RbTmS2 (R-3m): theory against experiment

Lattice constant a. Calculations give 4.002 Å with DFT (PBEsol). Experiment gives 4.02 Å.

Lattice constant c. Calculations give 22.51 Å with DFT (PBEsol). Experiment gives 22.838 Å (293 K, diffraction).

Volume. Calculations give 26.9 Å³/atom with DFT (PBE) and 26.04 Å³/atom with r²SCAN+rVV10. In the lab it is 26.64 Å³/atom (293 K, diffraction).